Computed values

At the MACE-MPA-0 (machine-learned potential) level, BeAu4S6 [R-3m] shows a mean atomic volume of 23 Å³/atom. Experimentally, SrTiO3 (Pm-3m) has a volume of 11.91 Å³/atom (diffraction). At the DFT-PBE level, SrTiO3 [P4mm] shows a mean atomic volume of 12 Å³/atom. At the PET-OMat-S (machine-learned potential) level, MgCdHgSe3 [P3m1] shows a mean atomic volume of 29 Å³/atom. In experiments on MnCr2O4 (Fd-3m), the volume is 10.72 Å³/atom (diffraction). According to DFT-PBEsol, MnCr2O4 [F-43m] has a mean atomic volume of 10 Å³/atom. Experimentally, unstrained GeBr4 (P21/c) has a volume of 34.68 Å³/atom (93 K, diffraction). According to rev-vdW-DF2, GeBr4 [P21/c] (+3% biaxial strain in the (001) plane) has a mean atomic volume of 36 Å³/atom. According to PBE+D3(BJ), ReMo3S8 [No. 44] ((010)-plane biaxial strain: +0.5%) has a mean atomic volume of 17 Å³/atom. At the DFT-PBEsol level, WTaO4 [No. 65] (under an applied pressure of 5 GPa) shows a mean atomic volume of 11 Å³/atom. At the DFT (r2SCAN) level, LaHfNO2 [Pmma] (at 9 GPa) shows a mean atomic volume of 13 Å³/atom. At the PET-OMAD-S (machine-learned potential) level, Ga5As2Sb3 [R3m] (+3% uniaxial strain along [0001]) shows a mean atomic volume of 27 Å³/atom. Measurements on ScN (Fm-3m) find a volume of 10.94 Å³/atom (diffraction). At the rev-vdW-DF2 level, rock-salt ScN [Fm-3m] shows a mean atomic volume of 11 Å³/atom. In the lab, CsI (Pm-3m) at ambient pressure shows a volume of 47.62 Å³/atom (diffraction). At the DFT (r2SCAN) level, CsCl-type CsI [Pm-3m] (at 4 GPa) shows a mean atomic volume of 40 Å³/atom. According to MACE-MPA-0 (machine-learned potential), LuYO3 [No. 156] (P3m1 configuration, 50% heteroatomic pairs) has a mean atomic volume of 13 Å³/atom.